DFT results

Within r²SCAN, Ti4N4SO (space group Cm) (remark: doubtful: it includes the strain energy of another functional's geometry) is found to have a ΔHf of -1.75 eV/atom.
Al4PSb3 (space group Cm, #8) was studied in PET-MAD-S 1.6 (machine-learned potential), where its ΔHf equals -0.33 eV/atom.
Na2Bi2S3Te (space group Cm, #8) was studied in DFT-LDA (remark: doubtful: it includes the strain energy of another functional's geometry), where its ΔHf equals -0.71 eV/atom.
As measured, RbH2PO4 (I-42d) has a formation enthalpy of -1562.9 kJ/mol (298 K). RbH2PO4 (space group P2_1/m, #11) was studied in MACE-MPA-0 (machine-learned potential), where its ΔHf equals -2.00 eV/atom.
Ga2AlAsSb2 (space group P3m1) was studied in GGA-PBEsol, where its ΔHf equals -0.17 eV/atom.
A nanosheet of Ge4Se3S was studied in r²SCAN (remark: doubtful: it includes the strain energy of another functional's geometry), where its ΔHf equals -0.11 eV/atom.
Within RPBE, PtAu2Ga3 (space group C2, #5) (remark: doubtful: it includes the strain energy of another functional's geometry) is found to have a ΔHf of -0.25 eV/atom.
InGaSSe (space group R3m, #160) was studied in rSCAN (remark: doubtful: it includes the strain energy of another functional's geometry), where its ΔHf equals -0.65 eV/atom.
Within PET-OMat-S (machine-learned potential), Ge2STe (space group Cm, #8) is found to have a ΔHf of -0.14 eV/atom.
MnPdSi (space group P-62m, #189) was studied in MACE-MPA-0 (machine-learned potential), where its ΔHf equals -0.45 eV/atom.
Co2Cu2Al (space group I4/mmm, #139) was studied in PET-OMat-S (machine-learned potential), where its ΔHf equals -0.07 eV/atom.
ZrNb2CN2 (space group Immm, #71) was studied in MACE-MPA-0 (machine-learned potential), where its ΔHf equals -1.06 eV/atom.
Zn4Hg4S4TeSe3 (space group P3m1, #156) was studied in GGA-PBE, where its ΔHf equals -0.40 eV/atom.
Within PET-MAD-S 1.6 (machine-learned potential), ScIn3Ga4N8 (space group P1, #1) is found to have a ΔHf of -0.56 eV/atom.
InGa2AlSb3As (space group Cm, #8) was studied in SevenNet-l3i5 (machine-learned potential), where its ΔHf equals -0.17 eV/atom.
Experiment gives PtGe (Pnma) a formation enthalpy of -91 kJ/mol (by direct synthesis calorimetry). MnP-type PtGe was studied in GGA-PBE (remark: doubtful: it includes the strain energy of another functional's geometry), where its ΔHf equals -0.42 eV/atom.
Within GGA-PBEsol, Al6As2PSb3 (space group Pmm2, #25) is found to have a ΔHf of -0.26 eV/atom.
LiCuAl10O16 (space group P2/m) was studied in SevenNet-0 (machine-learned potential), where its ΔHf equals -2.83 eV/atom.
Within GGA-PBEsol, TiSiGe (space group P2/c, #13) is found to have a ΔHf of -0.58 eV/atom.
lithium niobite (LiNbO2) was studied in MACE-MPA-0+D3(BJ) (machine-learned potential), where its ΔHf equals -2.48 eV/atom.
Bi4Se3SI4 (space group Pm) was studied in AM05 (remark: doubtful: it relaxed to a cell whose proportions differ from the given one's by over 8%), where its ΔHf equals -0.46 eV/atom.
Within PBE+D3(BJ), SiGe5N8 (space group Cc, #9) (remark: doubtful: it includes the strain energy of another functional's geometry) is found to have a ΔHf of -0.32 eV/atom.
In the lab, Ta2N (hexagonal) shows a formation enthalpy of -64.7 kcal/mol, or -0.935 eV/atom (298 K). Ta2N (space group P-3m1, #164) was studied in PET-OMat-S (machine-learned potential), where its ΔHf equals -0.84 eV/atom.
Cu3S4 (space group Fd-3m, #227) was studied in r²SCAN, where its ΔHf equals -0.10 eV/atom.
In4Se3S (space group Pm, #6) was studied in GGA-PBEsol, where its ΔHf equals -0.48 eV/atom.
SnGeSi2O8 (space group Pm, #6) was studied in PBE+D3(BJ) (remark: doubtful: it includes the strain energy of another functional's geometry), where its ΔHf equals -1.99 eV/atom.
Within r²SCAN, Sn3SiC4 (space group P-43m) is found to have a ΔHf of 0.50 eV/atom.
ScAlN2 (space group P4/mmm, #123) was studied in PET-OMAD-S (machine-learned potential), where its ΔHf equals -1.57 eV/atom.
Within PET-OMat-S+D3(BJ) (machine-learned potential), a nanosheet of BiSbSeTe2 (space group R3m, #160) (layer count 1) is found to have a ΔHf of -0.15 eV/atom.
MgCdZn2O4 (space group Cm, #8) was studied in PBE+D3(BJ) (remark: doubtful: it includes the strain energy of another functional's geometry), where its ΔHf equals -1.64 eV/atom.
Within GGA-PBE, MgCdSi2As4 (space group I-4, #82) (remark: doubtful: it includes the strain energy of another functional's geometry) is found to have a ΔHf of -0.22 eV/atom.
Ru2NiAl3 (space group Cmmm, #65) was studied in GGA-PBE (remark: doubtful: it includes the strain energy of another functional's geometry), where its ΔHf equals -0.70 eV/atom.